DFT results

PBEsol gives PbGe4S2Se3 [R3m] (remark: without LO-TO splitting) a top zone-centre optical mode of 238 cm^-1.
PET-OMat-S (machine-learned potential) gives Sr₂CdAsSb [Cmc2₁] (remark: without LO-TO splitting) a top zone-centre optical mode of 158 cm^-1.
r2SCAN gives hexagonal triberyllium dinitride (remark: without LO-TO splitting) a top zone-centre optical mode of 1124 cm^-1.
HSE06 predicts that MoPt2Au2 [P-3m1] (remark: without LO-TO splitting) has a top zone-centre optical mode of 247 cm^-1.
rigid-ion Morse (force field) predicts that 2H-copper aluminum dioxide (under biaxial strain of +0.8% in the (10-10) plane) (remark: without LO-TO splitting) has a top zone-centre optical mode of 942 cm^-1. Experiment gives unstrained CuAlO2 (rhombohedral delafossite, R-3m) a highest zone-centre phonon of 767.2 cm⁻¹ (Raman spectroscopy).
PBEsol gives SrV2O6 [C2/m] (at 4 GPa) (remark: without LO-TO splitting) a top zone-centre optical mode of 908 cm^-1.
r2SCAN gives BaLaF₅ [C2/c] (remark: without LO-TO splitting) a top zone-centre optical mode of 419 cm^-1.
PBEsol predicts that disodium peroxide [P-6m2] (remark: without LO-TO splitting) has a top zone-centre optical mode of 780 cm^-1. In experiments on NaO (P-62m), the highest zone-centre phonon is 794 cm⁻¹ (powder, Raman).
MACE-MPA-0 (machine-learned potential) gives Ca₈N₂Sb₂TeSe [Amm2] (remark: without LO-TO splitting) a top zone-centre optical mode of 417 cm^-1.
PBEsol gives Ti₂CuAl₃ [Pm] (remark: doubtful: it relaxed to a cell whose proportions differ from the given one's by over 8%; without LO-TO splitting) a top zone-centre optical mode of 374 cm^-1.
optB88-vdW predicts that TaPd [P4/nmm] (under biaxial strain of +3% in the (001) plane) (remark: without LO-TO splitting) has a top zone-centre optical mode of 176 cm^-1.
r2SCAN gives Ga₂Al₅As₂Sb₅ [R3m] (remark: without LO-TO splitting) a top zone-centre optical mode of 361 cm^-1.
r2SCAN gives CuAgBi [P6₃mc] (remark: without LO-TO splitting) a top zone-centre optical mode of 166 cm^-1.
PET-OMAD-S (machine-learned potential) predicts that MoIrZn [P4mm] (remark: without LO-TO splitting) has a top zone-centre optical mode of 256 cm^-1.
SevenNet-0+D3(BJ) (machine-learned potential) predicts that YLuPSbO₈ [I-4m2] (remark: without LO-TO splitting) has a top zone-centre optical mode of 988 cm^-1.
PBEsol gives ordered Ge₀.₂₅Sn₀.₆₂₅Si₀.₁₂₅ [Cmm2] (under biaxial strain of +1.5% in the (001) plane) (remark: without LO-TO splitting) a top zone-centre optical mode of 325 cm^-1.
PET-MAD-S 1.6 (machine-learned potential) gives Zn₄SeSPo₂ [I-4] (+3% [110] uniaxial strain) (remark: without LO-TO splitting) a top zone-centre optical mode of 267 cm^-1.
PBEsol gives Rb₂ScInBr₆ [R-3] (remark: without LO-TO splitting) a top zone-centre optical mode of 222 cm^-1.
rVV10 gives β-krypton(II) fluoride (remark: without LO-TO splitting) a top zone-centre optical mode of 494 cm^-1.
r2SCAN predicts that Al₃PSb₂ [Imm2] (remark: without LO-TO splitting) has a top zone-centre optical mode of 414 cm^-1.
SevenNet-l3i5 (machine-learned potential) gives MoCoAl₂ [P4/mmm] (remark: not the ground state; doubtful: it relaxed to a cell whose proportions differ from the given one's by over 8%; without LO-TO splitting) a top zone-centre optical mode of 370 cm^-1.
r2SCAN gives InGa₃NAs₃ [Pm] (+3% biaxial (010) strain at constant perpendicular cell length) (remark: without LO-TO splitting) a top zone-centre optical mode of 507 cm^-1.
PBEsol predicts that MgHfZrAg [P4mm] (remark: without LO-TO splitting) has a top zone-centre optical mode of 228 cm^-1.
rVV10 gives Ag2WS4 [I-42m] (on the lattice of Ag2WSe4) (remark: without LO-TO splitting) a top zone-centre optical mode of 422 cm^-1.
r2SCAN predicts that Rb₂VCl₃F [Immm] (remark: not the ground state; without LO-TO splitting) has a top zone-centre optical mode of 359 cm^-1.
PET-OMat-S (machine-learned potential) gives Ba4AsP11 [P1] (remark: without LO-TO splitting) a top zone-centre optical mode of 435 cm^-1.
r2SCAN gives CdO [Fm-3m] (remark: without LO-TO splitting) a top zone-centre optical mode of 264 cm^-1. Experiment gives it a highest zone-centre phonon of 262 cm⁻¹ (rocksalt, infrared measurements).
PBEsol predicts that Ir₄Ni [R-3m] (under biaxial strain of -1% in the (0001) plane) (remark: without LO-TO splitting) has a top zone-centre optical mode of 265 cm^-1.
SevenNet-0 (machine-learned potential) gives CuAl4InO8 [R3m] (on the lattice of CuAl4GaO8) (remark: without LO-TO splitting) a top zone-centre optical mode of 775 cm^-1.
HSE06 gives Ba₂CaMoO₆ [C2/m] (remark: without LO-TO splitting) a top zone-centre optical mode of 820 cm^-1. In the lab, Ba2CaMoO6 (Fm-3m) shows a highest zone-centre phonon of 802 cm⁻¹ (powder, Raman).
PBEsol predicts that Cd₂ZnSeTe₂ [I-4m2] (applied [001]–[100] shear of +3.6%) (remark: without LO-TO splitting) has a top zone-centre optical mode of 186 cm^-1.
PET-OMAD-S (machine-learned potential) gives CdSO4 [Cmcm] (remark: without LO-TO splitting) a top zone-centre optical mode of 1193 cm^-1.